HSE06 run on Ga2SbTe2Se2 (Cm) finished: density of electronic states g(E) within roughly 0.4 eV on either side of the Fermi level = 0.384 states/eV per atom
PET-OMAD-S (machine-learned potential) run on dolomite (CaMgC2O6), +1.5% uniaxial strain along [0001], other dimensions held finished: E_strain = 0.786 meV/atom, uniaxial tensile stress (negative in compression) = 1.558 GPa
PET-MAD-S 1.6 (machine-learned potential) run on orthorhombic SiC (Imm2), at 4 GPa (remark: without LO-TO splitting) finished: highest-frequency Γ mode without LO–TO splitting = 909 cm-1; vs experimental value: SiC (3C (zinc blende), F-43m) at ambient pressure: highest zone-centre phonon 797.5 cm⁻¹ (292 K, FTIR reflectance)
r2SCAN run on tetragonal ordered In0.8Ga0.2P (I-4), -3% uniaxial strain along [100] finished: volume per atom = 24.3 Å^3/atom